DFT results

Experiment gives CsBr (Pm-3m) a band gap of 7.3 eV. We ran HSE06 on rock-salt CsBr and found that its calculated band gap is 5.4 eV. When ordered In0.5Al0.5Se in I4/mcm is calculated with LDA, the calculated band gap is 0.0 eV. As measured, unstrained ZnS (sphalerite, F-43m) has a band gap of 3.7 eV (0 K). When ZnS in P6_3mc (ε_[1-100] = +1%, uniaxial) is calculated with HSE06, the calculated band gap is 3.2 eV. Experiment gives LiNbO3 (R3c) a band gap of 4.0 eV (approximate). When ilmenite LiNbO3 is calculated with LAK, the calculated band gap is 4.2 eV. We ran WC on SrYAl2 in Amm2 and found that its calculated band gap is 0.0 eV. When Lu3CuO6 in P-1 (ε_[100] = +3%, uniaxial) is calculated with PBEsol, the calculated band gap is 0.4 eV. As measured, MnGe (P213) has a band gap of 0 eV (a metal, no gap). We ran HISS on MnGe in P6/mmm and found that its calculated band gap is 0.0 eV. In experiments on GeO2 (rutile, P42/mnm), the band gap is 4.68 eV. We ran DD-RSH-CAM on GeO2 in Ama2 and found that its calculated band gap is 8.8 eV.